Calculated properties

Janus SnSeS (P3m1, no. 156); r2SCAN meta-GGA; ordinary index of refraction n<sub>o</sub> (E ⊥ c): 2.959; index of refraction for c-polarized light: 2.487
Ag2GaAlSe4 (I-4); r2SCAN and r2SCAN+rVV10; ordinary index of refraction n<sub>o</sub> (E ⊥ c): 2.636; index of refraction for c-polarized light: 2.584
MoSe<sub>2</sub> (P-6m2, no. 187); r2SCAN meta-GGA; ordinary index of refraction n<sub>o</sub> (E ⊥ c): 3.808; index of refraction for c-polarized light: 2.141 [observed: MoSe2 (2H, P63/mmc): refractive index = 3.26 (at 400 nm, Kramers-Kronig reflectivity); MoSe2 (layered, uniaxial, P63/mmc): refractive index = 4.21 (at 1550 nm, in the basal plane, spectroscopic ellipsometry)]
In<sub>2</sub>Zn<sub>3</sub>Te<sub>6</sub> (R3, no. 146); r2SCAN and r2SCAN+rVV10; ordinary index of refraction n<sub>o</sub> (E ⊥ c): 2.903; index of refraction for c-polarized light: 2.884